First-principles data

Crystal & Space group & System & Functional & Result & expt. \\
\hline
tetragonal Cs$_5$CoCl$_6$F$_2$ & P4/mmm & - & r2SCAN & total magnetic moment per atom 0.00 μB/atom & - \\
rhombohedral RbGdO$_2$ & R$\bar{3}$m & - & HSE06 & volume per atom 17.8 A^3/atom & volume = 17.79 Å³/atom (diffraction) \\
orthorhombic Sc$_2$Mn$_3$Be & Pmma & - & r2SCAN & largest atom-resolved magnetic moment 3.40 Bohr magnetons; saturation magnetization 0.00 T; absolute spin polarisation at the Fermi level 0.0 % & - \\
orthorhombic RhO(OH) & Cmc2$_1$ & no spin & r²SCAN+U+rVV10 & formation enthalpy -0.99 eV/atom & - \\